1. AlInB2PAs3 (space group Cm): MACE-MPA-0+D3(BJ) (machine-learned potential) volume 18.4 Å³/atom
2. cubic strontium chloride, [110] axis strained uniaxially by -1.6%: PBEsol+D3(BJ) volume 26.5 Å³/atom; vs experiment: unstrained SrCl2 (Fm-3m): volume 28.30 Å³/atom (diffraction)
3. K₃In₂Cl₅ (space group I4/mmm): DFT-r2SCAN density 2.746 g/cm³, mean distance to the nearest neighbour 3.154 Å, lattice constant a 4.476 Å, lattice constant c 31.64 Å, mean distance from the Cl site to its 6 nearest neighbours 3.165 Å
4. Mo₆RhCu (space group Pm3̄): DFT-PBEsol density 10.52 g/cm³, mean distance to the nearest neighbour 2.506 Å, lattice constant a 4.894 Å, mean distance from the Rh site to its 12 nearest neighbours 2.740 Å
5. Cs4Ca2Te3S (space group Cm), +3% shear strain between [001] and [010]: DFT-PBEsol energy relative to the unstrained cell 0.163 meV/atom, shear stress 0.092 GPa
6. InGa₄As₄Sb (space group Cm): DFT-HSE06 calculated band gap 0.72 eV
7. VHf2S3Se3 (space group P3m1): r2SCAN+rVV10 (remark: without LO-TO splitting) highest zone-center phonon frequency 339 cm-1
8. CsZnSb (space group F4̄3m): DFT-r2SCAN density 5.018 g/cm³, mean distance to the nearest neighbour 3.252 Å, lattice constant a 7.510 Å, mean distance from the Cs site to its 4 nearest neighbours 3.252 Å
9. bismuth sulfoiodide (space group C2/m): PET-OMAD-S+D3(BJ) (machine-learned potential) volume 27.8 Å³/atom; vs experiment: BiSI (Pnma): volume 29.62 Å³/atom (diffraction)
10. Pb2MgSn2S5 (space group R-3m): DFT-r2SCAN lowest optical phonon at the zone centre (negative if imaginary) 24.30 cm⁻¹
11. Zr₄SnC₂Se (space group P6̄m2): DFT-HSE06 calculated band gap 0.00 eV
12. Ca₃GaN₃ (space group P4/mmm): PET-MAD-S 1.6 (machine-learned potential) volume 16.3 Å³/atom